NiAs-type SnCu was studied in DFT (PBEsol), where its DOS near EF (about ±0.2 eV) equals 0.329 states/eV per atom and its mean Fermi velocity ⟨vF⟩ equals 11.60 10⁵ m/s.
Janus SnSSe was studied in PBE+D3(BJ), where its cell parameter a equals 3.758 Å, its lattice parameter c equals 5.883 Å, its mass density equals 5.303 g cm⁻³, its average nearest-neighbour interatomic distance equals 2.646 Å and its average interlayer spacing equals 5.883 Å.
Within HSE06@PBE, SnGeBi4Te8 [P-1, No. 2] is found to have a calculated E_gap of 0.76 eV.
LaNiBN [P4/nmm, No. 129] was studied in DFT (PBE), where its formation energy per atom equals -0.94 eV/atom.
The (11-20) facet of Al3NPAs [P3m1, No. 156] (7.3 Å slab) was studied in HSEsol, where its ionization energy equals 5.77 eV.
Within DFT-LDA, the (101) facet of CuBi2 [I4/mcm, No. 140] (6.6 Å slab) (remark: doubtful: it includes the strain energy of another functional's geometry) is found to have a surface energy per unit area of 0.43 J/m2.
Within r2SCAN meta-GGA, GeZrO4 [Cmmm] is found to have a V/N of 11.1 Å3/atom. In the lab, GeZrO4 (I41/a) shows a volume of 10.41 Å³/atom (diffraction).
HfGeO4 (hafnium germanate) [Cmmm, No. 65] was studied in r2SCAN meta-GGA, where its hole effective mass (harmonic mean over directions) equals 1.657 m_0.
Within r2SCAN+rVV10, Bi2CoAlO6 [Pmm2, No. 25] (remark: not the ground state) is found to have a calculated maximum gap around the Fermi energy of 0.961 eV and a calculated E_gap (HOMO-LUMO) of 0.961 eV.
Within PBE+D3(BJ), rhombohedral indium monoselenide is found to have a V/N of 29.3 Å3/atom.
Within r2SCAN meta-GGA, V_Ti^{×} (site 1 of 3) in Ti3MoAl8 [Imm2, No. 44] (pure-element reservoirs, 24-atom supercell) (remark: doubtful: it includes the strain energy of another functional's geometry) is found to have a ΔEf of 2.09 eV.
ordered Ge0.375Sn0.625 [Cm, No. 8] was studied in DFT (PBEsol), where its calculated E_gap equals 0.00 eV.
The (11-20) facet of In4NP3 [R3m, No. 160] (10.2 Å slab) was studied in r2SCAN meta-GGA, where its calculated minimum direct band gap equals 0.802 eV.
ScHfCo2In [Cmmm, No. 65] was studied in MACE-MPA-0 (machine-learned potential), where its K0 equals 107 GPa.
C_i^{×} in WMo5 [P4/mmm, No. 123] (supercell size: 24 atoms, chemical potential limit: Mo-rich) was studied in PET-OMAD-S (machine-learned potential), where its ΔEf equals 1.56 eV.
Within r2SCAN meta-GGA, the (10-10) facet of NbMo2 [P-3m1, No. 164] (11.6 Å slab) is found to have a workfunction of 3.96 eV.